rock-salt HfC (Fm-3m)
functional: DFT-r2SCAN
cell volume per atom: 12.4 Å^3/atom

α-Pt2Si
functional: DFT-r2SCAN
cell volume per atom: 15.4 Å^3/atom
experiment: volume 15.49 Å³/atom (diffraction)

L10 TiGa
functional: DFT-PBEsol
cell volume per atom: 15.1 Å^3/atom

Zr (Fm-3m)
functional: DFT-PBEsol
cell volume per atom: 22.2 Å^3/atom
experiment: Zr (Im-3m): volume 23.72 Å³/atom (diffraction)

cubic Al1 C1 Ta3 (Pm-3m)
functional: rev-vdW-DF2
cell volume per atom: 15.6 Å^3/atom

MoAg (Pmma)
functional: PW91
cell volume per atom: 16.6 Å^3/atom

RbIn (Fd-3m)
functional: DFT-r2SCAN
cell volume per atom: 35.3 Å^3/atom

rock-salt MgSe (Fm-3m)
functional: DFT-r2SCAN
cell volume per atom: 20.4 Å^3/atom

trigonal Al1 As1 Ga1 N1 (P3m1)
functional: DFT-r2SCAN
cell volume per atom: 16.5 Å^3/atom

cubic Cr1 W1 (Pm-3m)
functional: DFT-PBEsol
cell volume per atom: 13.4 Å^3/atom

BaPd (Cmcm)
functional: DFT-PBEsol
cell volume per atom: 28.9 Å^3/atom

rhombohedral Al3 In1 P4 (R3m)
functional: rSCAN
cell volume per atom: 21.7 Å^3/atom

diamond-cubic Ge, external pressure of 0.5 GPa
functional: PET-MAD-S 1.6 (machine-learned potential)
cell volume per atom: 22.8 Å^3/atom
experiment: Ge (Fd-3m) at ambient pressure: volume 22.64 Å³/atom (298 K, diffraction)

rock-salt NaF (Fm-3m)
functional: PBE+D3(BJ)
cell volume per atom: 12.6 Å^3/atom
experiment: volume 12.44 Å³/atom (303 K, diffraction)

CaTl (R-3m)
functional: DFT (LDA)
cell volume per atom: 26.5 Å^3/atom
experiment: CaTl (Pm-3m): volume 28.47 Å³/atom (diffraction)

cubic H3 Tl1 (Pm-3m)
functional: PET-OMat-S (machine-learned potential)
cell volume per atom: 15.2 Å^3/atom

RhCuAl2 (Fm-3m)
functional: WC
cell volume per atom: 13.1 Å^3/atom

trigonal Mg3 P2 (P-3m1)
functional: PET-OMat-S (machine-learned potential)
cell volume per atom: 19.6 Å^3/atom
experiment: Mg3 P2 (Pn-3m): volume 20.75 Å³/atom (diffraction)

rock-salt CaTe (Fm-3m)
functional: PBE+D3(BJ)
cell volume per atom: 31.2 Å^3/atom
experiment: volume 31.93 Å³/atom (diffraction)

cubic Mo (Im-3m)
functional: DFT (LDA)
cell volume per atom: 15.1 Å^3/atom
experiment: volume 15.57 Å³/atom (diffraction)

RhCoNiAl3 (P4mm)
functional: DFT-PBEsol
cell volume per atom: 12.1 Å^3/atom

rock-salt TiN
functional: DFT-PBEsol
cell volume per atom: 9.3 Å^3/atom
experiment: volume 9.51 Å³/atom (diffraction)

L12 PtCu3
functional: SevenNet-l3i5 (machine-learned potential)
cell volume per atom: 12.9 Å^3/atom

rock-salt RbBr (Fm-3m), at 3 GPa
functional: DFT-PBEsol
cell volume per atom: 34.6 Å^3/atom
experiment: RbBr (Fm-3m) at ambient pressure: volume 40.65 Å³/atom (diffraction)

gamma-TiCu (P4/nmm)
functional: EAM (force field)
cell volume per atom: 14.8 Å^3/atom
experiment: volume 14.22 Å³/atom (diffraction)

zircon-type LuPO4, external pressure of 12 GPa
functional: DFT-PBEsol
cell volume per atom: 10.7 Å^3/atom
experiment: LuPO4 (I41/amd) at ambient pressure: volume 11.44 Å³/atom (298 K, diffraction)

cubic Co1 Si1 V1 (F-43m)
functional: DFT (LDA)
cell volume per atom: 12.6 Å^3/atom
experiment: Co1 Si1 V1 (Pnma): volume 12.23 Å³/atom (293 K, diffraction)

cubic K2SiF6 (Fm-3m)
functional: PET-OMAD-S (machine-learned potential)
cell volume per atom: 14.7 Å^3/atom
experiment: volume 14.99 Å³/atom (diffraction)

cubic C4 Hf1 Nb3 (Pm-3m)
functional: DFT (LDA)
cell volume per atom: 11.0 Å^3/atom

zinc-blende AlP (F-43m), +2.4% uniaxial strain along [001]
functional: r2SCAN+D4
cell volume per atom: 20.5 Å^3/atom

hexagonal H1 La1 (P63/mmc)
functional: MACE-MPA-0 (machine-learned potential)
cell volume per atom: 18.1 Å^3/atom

NaCl-type BaS, -2% isotropic strain within the (001) plane
functional: DFT-PBE
cell volume per atom: 33.0 Å^3/atom
experiment: unstrained BaS (Fm-3m): volume 32.58 Å³/atom (diffraction)